Task: estimate the RPBE result for cubic SrZrO3 (Pm-3m).
Answer: compression modulus 143 GPa
Experimentally, SrZrO3 (Pnma) has a bulk modulus of 157 GPa (powder, quoted from McKnight et al. and Knight and Bull).